Calculated properties

DFT-PBE gives SrSnTi₂O₆ (P4/mmm, no. 123) a theoretical E_g^dir of 1.668 eV. DFT (LDA) gives HgFe₂S₄ (Fd-3m, no. 227) a magnetic moment per atom of 0.26 Bohr magnetons per atom. SevenNet-l3i5 (machine-learned potential) predicts that HfGeZr₂Se₈ (P-42m, no. 111) has a bulk elastic modulus of 80 GPa. r2SCAN+rVV10 gives Sn2S3Se (Cm) a theoretical E_g^dir of 1.143 eV. optB88-vdW predicts that Hf₂TaNbN₄ (Pmm2, no. 25) has an average volume per atom of 11.2 Å3/atom. Measurements on Si0.5Ge0.5 (diamond-type random alloy, Fd-3m) find a highest zone-centre phonon of 490 cm⁻¹ (film, 300 K, Raman scattering). GFN1-xTB (tight binding) predicts that wurtzite SiGe (P63mc) (+2.4% biaxial strain in the (11-20) plane) (remark: without LO-TO splitting) has a highest-frequency Γ mode without LO–TO splitting of 321 1/cm. PW91 gives Cs₃Rb₃O₂Br₂ (Fmmm, no. 69) a theoretical E_g of 0.32 eV. GLLB-SC predicts that SiGeC14 (Imm2) has a theoretical E_g^dir of 2.347 eV. DFT-PBE predicts that InAlS3 (P63/mmc) has a cell length a of 3.979 Å, a lattice constant c of 15.39 Å, a density of 3.745 g/cm^3 and a mean nearest-neighbour (NN) spacing of 2.442 Å. WC predicts that CuInW₂O₈ (C2/c, no. 15) (ε_biax = +2.4% in the (100) plane) has a theoretical E_g of 0.70 eV. DFT-PBEsol predicts that PdAuSn₈ (C222, no. 21) (uniaxial ε_[010] = +1.6%, ε_⊥ = 0) has a mean nearest-neighbour (NN) spacing of 2.804 Å, a minimum distance from Au to its nearest neighbors of 2.865 Å and a maximum distance from Au to its first-shell neighbors of 2.898 Å. hybrid DFT (HSE06) gives WMoSeTe₂S (P3m1, no. 156) (ε_biax = +1.5% in the (0001) plane) a theoretical E_g^dir of 1.081 eV. DFT (r2SCAN) predicts that In₂GaP₃ (P3m1, no. 156) has an average volume per atom of 23.9 Å3/atom. PET-OMat-S (machine-learned potential) gives MgGePb₂N₄ (Aem2, no. 39) a bulk elastic modulus of 92 GPa. DFT-PBEsol gives ZrTi₅N₆ (C2/m, no. 12) (uniaxial ε_[100] = +1.5%, ε_⊥ = 0) a DOS near E_F (about ±0.4 eV) of 0.417 states/eV per atom, a strain energy per atom of 3.358 meV atom⁻¹ and a uniaxial stress (tension positive) of 7.497 GPa. HSE06@PBE predicts that Y₃CF₅ (P-62m, no. 189) (at 4 GPa) has a theoretical E_g of 1.99 eV. DFT (LDA) gives RuNi (R-3m, no. 166) a DOS near E_F (about ±0.2 eV) of 1.336 states/eV per atom and a mean magnitude of the group velocity on the Fermi surface of 3.676 10⁵ m/s. mBJ gives LaPbAlTiO₆ (P4₂/mmc, no. 131) (ε_biax = -3% in the (001) plane) a theoretical E_g^dir of 2.456 eV. DFT (r2SCAN) predicts that ordered Sn₀.₅Ge₀.₅Te (C2/m, no. 12) has an average volume per atom of 29.7 Å3/atom. DFT-PBEsol predicts that W₂TiReS₈ (P3m1, no. 156) (-1% strain applied along the [11-20] axis) (remark: doubtful) has a DOS near E_F (about ±0.4 eV) of 0.310 states/eV per atom and a largest atomic spin magnetic moment of 0.000 μ_B. PET-MAD-S 1.6 (machine-learned potential) gives Ge₃SSe₂ (P-3m1, no. 164) a c44 of 55.10 GPa, a polycrystalline Poisson's ratio ν (Hill average) of 0.239, a longitudinal wave speed c_L in a polycrystal of 4.492 km s⁻¹, a v_t (polycrystal) of 2.629 km s⁻¹ and a Θ_D (elastic) of 311.8 K. PET-MAD-S 1.6 (machine-learned potential) predicts that LaRu₄P₁₂ (Im-3, no. 204) (ε_biax = -0.5% in the (001) plane) has an average volume per atom of 15.5 Å3/atom. DFT-PBE predicts that Na₂BiSbO₄ (P1, no. 1) has an electron effective mass of 0.47 m_e. PET-OMAD-S (machine-learned potential) gives TiSiC₂ (P6₃mc, no. 186) (ε_biax = +1% in the (0001) plane) (remark: without LO-TO splitting) a highest-frequency Γ mode without LO–TO splitting of 778 1/cm. DFT-PBE gives IrPtGeSi (Pm, no. 6) (ε_biax = -1% in the (010) plane) an average volume per atom of 15.5 Å3/atom. DFT (LDA) predicts that CdHgSSe (P3m1, no. 156) (+1.5% strain applied along the [11-20] axis) has an average volume per atom of 25.7 Å3/atom. DFT-PBE predicts that In₃PAsSb (Imm2, no. 44) has a cell length a of 4.431 Å, a length of lattice vector b of 4.431 Å, a lattice constant c of 18.75 Å, a density of 5.160 g/cm^3 and a mean nearest-neighbour (NN) spacing of 2.682 Å. TPSS predicts that PdCuSn₈ (C222, no. 21) (remark: doubtful: it includes the strain energy of another functional's geometry) has an E_f of -0.16 eV/atom. DFT-PBE gives MgY₄ScRh₂ (R-3m, no. 166) a DOS near E_F (about ±0.2 eV) of 0.914 states/eV per atom. DFT (LDA) predicts that In2Sb2SeTe5 (Cm) (on the lattice of Bi2Sb2SeTe5) has a DOS near E_F (about ±0.2 eV) of 0.260 states/eV per atom. DFT-PBEsol predicts that CuInO₃ (R3m, no. 160) has a theoretical E_g of 0.00 eV. DFT-PBE gives TiSiN2O (P21) an average volume per atom of 14.4 Å3/atom.